First-principles data

orthorhombic Cs<sub>4</sub>Ag<sub>2</sub>PBi (space group #38) by LDA → volume 35.4 Å³/atom
beta-Sn (space group I41/amd), -1.2% uniaxial strain along [001] by SG4 → volume 26.5 Å³/atom; vs measured: unstrained Sn (I41/amd): volume 27.05 Å³/atom (diffraction)
orthorhombic ordered Mg<sub>0.5</sub>Cd<sub>0.5</sub>SiAs<sub>2</sub> (space group #39) by r²SCAN → volume 23.9 Å³/atom
monoclinic C<sub>4</sub>H<sub>10</sub>Cl<sub>2</sub>N<sub>6</sub>O<sub>4</sub>Zn (space group #14), under 4 GPa pressure by r²SCAN → volume 9.0 Å³/atom; vs measured: C4H10Cl2N6O4Zn (P21/c) at ambient pressure: volume 10.23 Å³/atom (diffraction)
ScSiIO6 (space group P312) by MACE-MPA-0 (machine-learned potential) → volume 10.8 Å³/atom
tetragonal CsNbO<sub>3</sub> (space group #99) by SevenNet-l3i5 (machine-learned potential) → volume 18.9 Å³/atom; vs measured: CsNbO3 (P21/c): volume 18.67 Å³/atom (diffraction)
monoclinic Sr<sub>2</sub>CdGeN (space group #11) by r2SCAN+D3(BJ) → volume 24.5 Å³/atom
Ta4Mo3 (space group I4/mmm), +1% uniaxial strain along [100] by PET-MAD-S 1.6 (machine-learned potential) → volume 17.1 Å³/atom